Computed values

- monoclinic Cu$_2$SnSeS$_2$ [Cc]: LDA formation energy from the elements -0.33 eV atom⁻¹
- triclinic C$_4$H$_8$N$_{10}$O$_8$ [P-1], P = 3 GPa: rVV10 average volume per atom 8.7 A^3/atom [experiment: C4H8N10O8 (P-1) at ambient pressure: volume = 9.79 Å³/atom (296 K, diffraction)]
- hexagonal SiP$_2$O$_7$ [P6$_3$/m], -1% equibiaxial strain in (0001): revTPSS average volume per atom 11.6 A^3/atom [experiment: unstrained SiP2O7 (P21/c): volume = 10.88 Å³/atom (diffraction)]
- monoclinic SbNS$_2$F$_6$ [C2/m]: rev-vdW-DF2 (remark: doubtful: two programs disagree under rev-vdW-DF2) average volume per atom 16.9 A^3/atom